Simulation summary

## NbSiC2 in R3m
PET-OMAD-S (machine-learned potential) results
mean atomic volume: 12.2 Å³ per atom

## ordered GaAs0.5Sb0.5 in P3m1
PBE results
mean atomic volume: 26.9 Å³ per atom

## Ta2W3 in Fmmm
PBEsol results
mean atomic volume: 16.3 Å³ per atom

## SnSSe in P3m1
BLYP+D3 results
mean atomic volume: 26.3 Å³ per atom

## Bi4TeSe2 in C2/m
GFN1-xTB (tight binding) results
mean atomic volume: 28.7 Å³ per atom

## Al6As2PSb3 in P31m
MACE-MPA-0 (machine-learned potential) results
mean atomic volume: 25.9 Å³ per atom

## PtPd in C2/m
PET-OMAD-S (machine-learned potential) results
mean atomic volume: 14.7 Å³ per atom

## K2Pb7 in P-3m1
LDA results
mean atomic volume: 33.0 Å³ per atom

## In2GaN3 in Cmc2_1
PET-OMat-S (machine-learned potential) results
mean atomic volume: 14.5 Å³ per atom

## CaBe2Ge2-type LaNi2As2
PET-OMat-S (machine-learned potential) results
mean atomic volume: 17.2 Å³ per atom

## Ge2CSi7 in P1
MACE-MPA-0 (machine-learned potential) results
mean atomic volume: 18.7 Å³ per atom

## ordered Hf0.5Zr0.5C in P-6m2
r2SCAN results
mean atomic volume: 12.7 Å³ per atom

## MgCd4HgSe4S2 in Cm
r2SCAN results
mean atomic volume: 27.4 Å³ per atom

## NiAs-type PtSb in P63/mmc
PBE results
mean atomic volume: 21.4 Å³ per atom
experiment: volume 20.10 Å³/atom (diffraction)

## In3PAs2 in Imm2
PBEsol results
mean atomic volume: 27.1 Å³ per atom

## Al2PAs in P-4m2
SevenNet-l3i5 (machine-learned potential) results
mean atomic volume: 22.0 Å³ per atom